Calculated properties

Formula  Symmetry  Method  Remark  Atomic volume [Å³/atom]  experiment
Ag6Al  R-3  PBEsol  -  16.4  -
Ga1 In3 S1 Se3  #26  r2SCAN+D4  -  27.8  -
MgHg₂Zn₂Te₅ (magnesium mercury zinc telluride)  #44  r2SCAN  -  32.3  -
Zr₁₂AlGaO₂ (zirconium aluminum gallium oxide)  #148  PBEsol  -  19.1  -
Ba2Y2Te3SeH2  Fmmm  HSE06  -  29.9  -
Ti2WNi  Cmmm  r2SCAN  doubtful: the cells may be in different spin or electronic states, so their differences needn't come from the stated change  14.7  -
As1 O5 Ta1  #85  r2SCAN+D3(BJ)  -  12.2  -
intermetallic AgPdAl₃  #156  PBEsol  -  16.5  -
LiF2H  R-3m  PBEsol+D3(BJ)  -  8.3  -
intermetallic MnFe₃CoNi  #99  MACE-MPA-0 (machine-learned potential)  -  11.3  -
rock-salt GaTe  #225  r2SCAN-L  -  25.4  GaTe (C2/m): volume 29.94 Å³/atom (diffraction)
HfPt2Pb  P4/mmm  PBEsol  -  18.7  -
K₂NaGaH₆ (potassium sodium gallium hydride)  #225  HSE12s  -  13.2  -
Ta4GaTe4S4  F-43m  r2SCAN  -  24.9  -
kermesite (Sb2OS2)  P-1  r2SCAN+D3(BJ)  -  22.1  volume 21.36 Å³/atom (diffraction)
Sc₆Ru₅Ge (scandium ruthenium germanide)  #71  r2SCAN  -  16.6  -
Ti₆In₂Se (titanium indium selenide)  #225  MACE-MPA-0+D3(BJ) (machine-learned potential)  -  17.9  -
Co2 In1 Ni2 Sb2 Sn1  #25  r2SCAN  -  16.9  -
KPtF6  R-3m  r2SCAN  -  14.8  -
Li₄Sc₃InTe₈ (lithium scandium indium telluride)  #12  HSE06  -  25.8  -
Ag1 Li1 O4 Sb2  #6  vdW-DF2  -  17.6  -
intermetallic SrPd₂Bi  #33  r2SCAN  -  23.6  -
La4PdSeSO  P-1  MACE-MPA-0 (machine-learned potential)  -  24.6  -
Cl9 Cs4 I3 Pb4  #6  PBEsol  -  35.7  -
Cd1 Na2 S2 Se2 Si1  #5  r2SCAN  -  22.6  -
AgAuHg₂S₂ (silver gold mercury sulfide)  #2  PBEsol  -  22.9  -
Mo1 Pt2 S4 Se1 Te1  #1  rev-vdW-DF2  -  21.2  -
intermetallic Mo₂RuCu  #99  PBEsol  -  14.0  -
Ge1 Mg2 N4 Si1  #31  PET-OMAD-S (machine-learned potential)  -  11.2  -
S1 Te1 W1  #186  rev-vdW-DF2  -  21.2  -
intermetallic Ti₂Nb₄Ni₉  #8  r2SCAN  -  13.1  -
intermetallic Sc₄AgCu  #123  r2SCAN  -  20.7  -